Crystal & Symmetry & System & Method & Remark & Result & experimental value \\
\hline
monoclinic NiC$_{2}$N$_{2}$SeS & Cm & under uniaxial strain of +3% in the [010] direction, other dimensions fixed & HISS & - & theoretical band gap 3.18 eV & - \\
hexagonal Mo$_{3}$Co$_{2}$Ni & P$\bar{6}$m2 & - & DFT-LDA & - & electronic DOS in a window of about ±0.2 eV centered on the Fermi energy 1.103 states/eV per atom; spin polarization around the Fermi energy -3.26 %; maximum atom-resolved spin moment 0.358 Bohr magnetons & - \\
Y2C3N6 & C2/m & -2.4% biaxial strain in the (001) plane & DFT (r2SCAN) & - & lowest zone-centre optic mode frequency (negative when imaginary) 116.3 cm⁻¹; average electronic part of the relative permittivity 4.324; n$_{avg}$ (long-wavelength limit, mean over directions) 2.079 & - \\
trigonal GaAl$_{5}$As$_{5}$Sb & P3m1 & - & DFT (r2SCAN) & - & electron effective mass 0.11 m₀ & - \\
orthorhombic Ga$_{5}$AlAs$_{4}$Sb$_{2}$ & Pmm2 & - & DFT (PBEsol) & doubtful: the gap is so narrow that the bands may be crossed or inverted & theoretical minimum direct band gap 0.112 eV & - \\
monoclinic Zr$_{3}$TaSi$_{4}$ & Pm & - & DFT-LDA & - & V/N 16.3 Å³/atom & - \\
cubic VMnIn$_{2}$ & F$\bar{4}$3m & - & DFT (PBEsol) & doubtful & net spin moment 0.15 μ_B/atom & - \\
orthorhombic Ag$_{2}$In & Immm & - & DFT (PBEsol) & - & electronic DOS in a window of about ±0.2 eV centered on the Fermi energy 0.276 states/eV per atom; direction-averaged Drude plasma frequency 8.309 eV; bulk resistivity × MFP, directional mean 9.630 10⁻¹⁶ Ω m² & - \\
CsSc2F7 & Cmmm & - & hybrid DFT (HSE06) & - & theoretical band gap 7.93 eV & - \\
Co2SnGe2 & P-3m1 & on the lattice of Co2GaGe2 & TM & - & electronic DOS in a window of about ±0.2 eV centered on the Fermi energy 0.422 states/eV per atom & - \\
cubic ScTiMn$_{4}$ & F$\bar{4}$3m & -1% equibiaxial strain in (111) & mBEEF & doubtful & electronic DOS in a window of about ±0.2 eV centered on the Fermi energy 0.620 states/eV per atom; spin polarization around the Fermi energy 27.68 %; maximum atom-resolved spin moment 1.712 Bohr magnetons & - \\
hexagonal SnCdSeTe & P6$_{3}$mc & lattice parameters set to SnZnSeTe values & rVV10 & without LO-TO splitting & highest phonon wavenumber at q = 0 (without LO–TO splitting) 195 cm⁻¹ & - \\
rock-salt scandium phosphide & Fm$\bar{3}$m & - & DFT-LDA & - & V/N 17.7 Å³/atom & volume 18.74 Å³/atom (diffraction) \\
monoclinic In$_{3}$GaSeS$_{3}$ & Pm & -2% equibiaxial strain in (001) & hybrid DFT (HSE06) & - & theoretical band gap 2.46 eV & - \\
Hf2Nb5VS12 & P1 & - & DFT (PBEsol) & - & electron effective mass 0.49 m₀ & - \\
monoclinic ZrTe$_{2}$S$_{6}$ & C2/m & -1% equibiaxial strain in (001) & HSE06+D3(BJ) & - & lowest zone-centre optic mode frequency (negative when imaginary) -84.83 cm⁻¹ & - \\